## Ta5NbV2C8 (tantalum niobium vanadium carbide) (P2/m), ε_[100] = +1%, uniaxial
PET-MAD-S 1.6 (machine-learned potential) results
volume: 10.7 Å3/atom

## CuTa intermetallic (Cmcm)
AM05 results
volume: 14.5 Å3/atom

## Pd2Ni2SiGe3 (Pm), +3% biaxial strain in the (001) plane
PW91 results
volume: 15.3 Å3/atom

## SnPt2Se6 (P-3m1)
PBE+D3(BJ) results
volume: 21.6 Å3/atom

## ordered CdSe0.5Te0.5 (R-3m)
GGA-PBE results
volume: 26.4 Å3/atom

## Mo4Se4TeS3 (Cm), ε_[100] = +2%, uniaxial
PET-OMAD-S+D3(BJ) (machine-learned potential) results
volume: 18.6 Å3/atom

## Ag2InScO4 (silver indium scandium oxide) (P-3m1)
PET-MAD-S 1.6 (machine-learned potential) results
volume: 14.3 Å3/atom

## ordered Sn0.4Ge0.6S (C2/m)
MACE-MPA-0 (machine-learned potential) results
volume: 22.3 Å3/atom

## Cd4Zn2Se3Te3 (Cm)
PET-OMAD-S+D3(BJ) (machine-learned potential) results
volume: 28.0 Å3/atom

## Bi3InN4 (Pm-3m)
LAK results
volume: 16.5 Å3/atom

## SiGeN2O (P21), -1% biaxial strain in the (100) plane
GGA-PBEsol results
volume: 12.7 Å3/atom

## θ-TaN (P-6m2)
MS2 results
volume: 10.7 Å3/atom
observed: volume = 10.78 Å³/atom (diffraction)

## SnPtS2Se2 (P-3m1)
PBE+D3(BJ) results
volume: 21.3 Å3/atom

## Sc2GaAl3N6 (scandium gallium aluminum nitride) (Cm), ε_[001] = +1%, uniaxial
GGA-PBEsol results
volume: 11.8 Å3/atom

## CuCrO2 (C2/m), +0.5% biaxial strain in the (001) plane
GGA-PBEsol results
volume: 10.6 Å3/atom
observed: unstrained CuCrO2 (R-3m): volume = 10.91 Å³/atom (diffraction)

## Li2IrCd intermetallic (F-43m)
optB86b-vdW results
volume: 15.5 Å3/atom